DFT results

## P2Te3O11 (space group P21/c)
r²SCAN results
energy above the convex hull: 4 meV/atom
cohesive energy per atom: 4.43 eV per atom
density ρ: 4.56 g/cc
formation energy per atom including spin-orbit coupling: -1.612 eV per atom
experiment: formation enthalpy -2594.4 kJ/mol (298 K)

## Sc6ZnP2Se3 (space group C2/m)
r²SCAN results
absorptive part of the interband relative permittivity at 0.5 eV: 53
absorptive part of the interband relative permittivity at 0.75 eV: 30
absorptive part of the interband relative permittivity at 1 eV: 23
absorptive part of the interband relative permittivity at 1.25 eV: 16
absorptive part of the interband relative permittivity at 1.5 eV: 11
absorptive part of the interband relative permittivity at 2 eV: 7.2

## Ba2AgAl3Sn4 (space group P-4m2)
r²SCAN results
formation energy: -0.4 eV per atom

## Ce2Pa2O7 (space group Fd-3m)
HSE06 results
theoretical minimum direct band gap: 0.91 eV

## VFe3Ni4 (space group I4/mmm)
r²SCAN results
remark: metallic, and in good metals electrons carry most of the heat
Pugh's ratio B/G: 1.98
longitudinal sound velocity: 6.21 km s⁻¹
shear wave velocity: 3.41 km s⁻¹
v_m: 3.80 km s⁻¹
Debye characteristic temperature: 505 K
κ_L,min: 1.4 W m-1 K-1

## ZrAu (space group P4/nmm)
r²SCAN results
absorptive part of the interband relative permittivity at 0.5 eV: 5.3
absorptive part of the interband relative permittivity at 0.75 eV: 13
absorptive part of the interband relative permittivity at 1 eV: 26
absorptive part of the interband relative permittivity at 1.25 eV: 28
absorptive part of the interband relative permittivity at 1.5 eV: 24
absorptive part of the interband relative permittivity at 2 eV: 23

## Hf3Fe2Rh (space group P4/mmm)
r²SCAN results
nearest-neighbour Hf–Fe distance: 2.70 Å
nearest-neighbour Hf–Rh distance: 2.81 Å

## Co3PdSe8 (space group C2/m)
r2SCAN+rVV10 results
DOS at E_F: 0.52 per eV per atom

## RhCuZnIn (space group F-43m)
r²SCAN results
reflectivity for light of wavelength 450 nm: 29 %
reflectivity for light of wavelength 550 nm: 50 %
reflectivity for light of wavelength 633 nm: 55 %
reflectivity for light of wavelength 650 nm: 57 %

## Rb2Li3AlO4 (space group Ibam)
r²SCAN results
average atomic basin volume of rubidium from Bader analysis: 23.4 Å^3
average atomic basin volume of lithium from Bader analysis: 2.9 Å^3
average atomic basin volume of aluminum from Bader analysis: 3.5 Å^3
average atomic basin volume of oxygen from Bader analysis: 18.3 Å^3

## K2LiAsBr6 (space group R-3)
r2SCAN+SOC results
SOC-induced valence-band spin splitting: 0.00 meV
spin-splitting coefficient α_VB: 0.00 eV Å
spin-splitting energy ΔE (CB): 0.00 meV
spin-splitting coefficient α for conduction electrons: 0.00 eV Å

## Sr2Rh9B6 (space group P6/mmm)
r²SCAN results
average atomic basin volume of strontium from Bader analysis: 17.0 Å^3
average atomic basin volume of rhodium from Bader analysis: 17.3 Å^3
average atomic basin volume of boron from Bader analysis: 7.7 Å^3

## CsSb2Cl7 (space group P-1)
r2SCAN+rVV10 results
average atomic basin volume of cesium from Bader analysis: 37.3 Å^3
average atomic basin volume of antimony from Bader analysis: 21.0 Å^3
average atomic basin volume of chlorine from Bader analysis: 32.0 Å^3

## Si2Te3 (space group P-31m)
r2SCAN+rVV10 results
reflectivity for light of wavelength 450 nm: 47 %
reflectivity for light of wavelength 550 nm: 42 %
reflectivity for light of wavelength 633 nm: 39 %
reflectivity for light of wavelength 650 nm: 39 %

## ScF3 (space group P6/mmm)
r2SCAN shifted to the HSE06 gap results
refractive index in the long-wavelength limit: 1.39
high-frequency dielectric constant: 1.92
n at 589 nm: 1.39
long-wavelength birefringence: 0.001
Δn at 589 nm: 0.001
Abbe number V_d: 75
experiment: ScF3 (Pm-3m): refractive index 1.4 (single crystal, refractometry at 589 nm)

## C18H30F2O2P2 (space group P-1)
r2SCAN+rVV10 results
C 2p electron count per atom (filled states): 2.9
band center ε_2p − E_VBM of occupied C states: -4.95 eV
H 1s electron count per atom (filled states): 0.6
band center ε_1s − E_VBM of occupied H states: -4.96 eV
P 3p electron count per atom (filled states): 2.8
band center ε_3p − E_VBM of occupied P states: -2.60 eV

## TiNb3Fe8 (space group R3m)
r²SCAN results
formation energy: -0.1 eV per atom

## Nb14WAu (space group Cmmm)
r²SCAN results
absorptive part of the interband relative permittivity at 3 eV: 19
absorptive part of the interband relative permittivity at 5 eV: 17

## PdCrTeO6 (space group P42nm)
r²SCAN results
normalized volume derivative of the magnetic moment, (V/M)(dM/dV): 0.18
bulk modulus under hydrostatic loading: 207 GPa

## ilmenite-type MgGeO3 (space group R-3)
r²SCAN results
compression modulus: 188 GPa
experiment: bulk modulus 180 GPa (single crystal, high-pressure single-crystal X-ray diffraction)

## Pd7AuP2 (space group I4/mmm)
r²SCAN results
absorptive part of the interband relative permittivity at 0.5 eV: 75
absorptive part of the interband relative permittivity at 0.75 eV: 44
absorptive part of the interband relative permittivity at 1 eV: 35
absorptive part of the interband relative permittivity at 1.25 eV: 25
absorptive part of the interband relative permittivity at 1.5 eV: 17
absorptive part of the interband relative permittivity at 2 eV: 14

## MgWF6 (space group R-3)
r2SCAN+SOC results
remark: may be wrong, to judge by measurements
spin-only magnetisation: 0.22 T

## La4AgGa (space group P4/mcc)
r²SCAN results
unscreened free-carrier plasma energy ħω_p: 2.95 eV
minimum Drude plasma frequency over polarization directions: 2.28 eV
lowest plasmon energy: 9.42 eV
negative of the ratio of the real to the imaginary part of the permittivity at 633 nm: 0.63
solar absorptance α_s (opaque): 30 %
visible light transmittance of a 10 nm film: 22 %

## NaAg5Cl12 (space group P-1)
HSE06 results
theoretical VBM–CBM gap: 0.7 eV

## Ga3V8Mo4S24 (space group P1)
r2SCAN shifted to the HSE06 gap results
index of refraction at 589 nm for light polarized 17° from the c-axis: 3.66
principal refractive index at 589 nm (axis close to the bc-plane normal): 3.91
n(589 nm) at 41° from the b axis: 4.07

## CsK2TlBr6 (space group R3)
r2SCAN+rVV10 results
energy above the convex hull: 67 meV/atom
cohesive energy per atom: 2.79 eV per atom
density ρ: 3.76 g/cc
formation energy per atom including spin-orbit coupling: -1.399 eV per atom

## LiGa(BO3)(OH)·H2O (space group Cc)
r2SCAN+rVV10 results
average net Bader charge per Li atom: 0.90 e
average net Bader charge per Ga atom: 1.98 e
average net Bader charge per H atom: 0.62 e
average net Bader charge per B atom: 2.43 e
average net Bader charge per O atom: -1.43 e

## ZrFeCoGa (space group F-43m)
r²SCAN results
magnetic moment per atom: 0.0 μB per atom

## Fe5Rh4Pd (space group P4/mmm)
r²SCAN results
real dielectric function ε_1(633 nm): 6.2
imaginary part of the dielectric function at 633 nm: 28

## Zr2Ti3Nb2 (space group C2/m)
r²SCAN results
atomic volume: 19 A^3/atom

## CeIr2Si2 (space group I4/mmm)
r²SCAN results
maximum spin moment within an atomic sphere: 0.76 μB

## La2YZn2Ga2 (space group R-3m)
r²SCAN results
atomic volume: 23 A^3/atom